Crystal, Symmetry, System, Functional, Remark, Result, experiment
intermetallic Ta₅Pd₂, #139, +1.6% isotropic strain within the (001) plane, GGA-PBEsol, without LO-TO splitting, top zone-centre optical mode 186 1/cm, -
BaTiAs₂ (barium titanium arsenide), #194, -, HSE, -, electronic DOS in a window of about ±0.2 eV centered on the Fermi energy 0.176 states/eV per atom; Voigt–Reuss–Hill shear modulus 38.52 GPa; Young's modulus (Voigt–Reuss–Hill average) 97.11 GPa; second-order elastic constant C11 101.3 GPa; second-order elastic constant C12 43.77 GPa; second-order elastic constant C13 47.76 GPa, -
TaW2Mo, F-43m, -, LAK, -, formation enthalpy -0.10 eV per atom, -
tetradymite (Bi2Te2S), R-3m, +1.12% shear strain between [1-100] and [0001], GW (G0W0@HSE06), -, computed VBM–CBM gap 0.77 eV, "unstrained Bi2Te2S (R-3m): band gap 0.22 eV (polycrystal, from the Seebeck coefficient against temperature)"
SnGeSSe, #160, -, r²SCAN, -, electron band mass 0.28 m_e, -
BaAl2O4, Ama2, -1% biaxial strain in the (001) plane, GGA-PBEsol, -, lowest optical-branch frequency at the BZ center (negative for an imaginary mode) 41.40 1/cm; mean clamped-ion dielectric constant 3.095; directionally averaged long-wavelength refractive index 1.759, unstrained BaAl2O4 (P63): refractive index 1.683 (at 589 nm)
strontium gallate, #62, constrained to the SrAl₂O₄ lattice, HSE, without LO-TO splitting, top zone-centre optical mode 706 1/cm, -
intermetallic WCu₂Ni, #123, constrained to the WRu₂Ni lattice, r²SCAN, -, electronic DOS in a window of about ±0.2 eV centered on the Fermi energy 0.662 states/eV per atom; ⟨vF⟩ 3.063 10⁵ m/s; spin polarization around the Fermi energy -44.73 %; largest local magnetic moment (spin contribution) 1.137 μ_B, -
MnCoNi4, Pmm2, at 10 GPa, MEAM (force field), -, cell volume per atom 10.7 A^3/atom, -
Hg₂Li₂RbCsSe₄, #35, -, GGA-PBEsol, -, low-frequency dielectric constant 10.9, -
LaCdSi₂ (lanthanum cadmium silicide), #164, -, r²SCAN, -, formation enthalpy -0.41 eV per atom, -
Hg₂Cd₃SeTe₄, #160, -, Stillinger-Weber (force field), without LO-TO splitting, top zone-centre optical mode 235 1/cm, -
CaYAgTe₃ (calcium yttrium silver telluride), #63, -, r²SCAN, -, cell volume per atom 29.9 A^3/atom, -
intermetallic TaMoPt₂Al₄, #47, -, BEEF-vdW, -, cell volume per atom 15.6 A^3/atom, -
MgZn₂P₂ (magnesium zinc phosphide), #164, -, HSE, doubtful: it includes the strain energy of another functional's geometry, formation enthalpy -0.47 eV per atom, -
B2 VRu, Pm-3m, +4.5% uniaxial strain along [111], optB88-vdW, -, computed VBM–CBM gap 0.00 eV, "unstrained VRu (CsCl type, Pm-3m): band gap 0 eV (a metal, no gap)"